DFT results

Formula, Symmetry, Functional, Result, observed
Pb2ZrTiO6, #146, r²SCAN shifted to the HSE06 gap, n∞ 2.37; ε_inf 5.60; n(589 nm) 2.45; optical anisotropy Δn in the long-wavelength limit 0.077; refractive-index anisotropy at 589 nm 0.091; Abbe value 22, "PbZr0.5Ti0.5O3 (alloy, P4mm): refractive index = 2.54 (film, ellipsometry at 633 nm); PbZr0.5Ti0.5O3 (perovskite, P4mm): electronic permittivity = 5.64 (film, spectroscopic ellipsometry)"
Ca2MgAl3, #166, DFT-r2SCAN, wavelength of the reflectance dip 520 nm; reflectance at the dip 55 %, -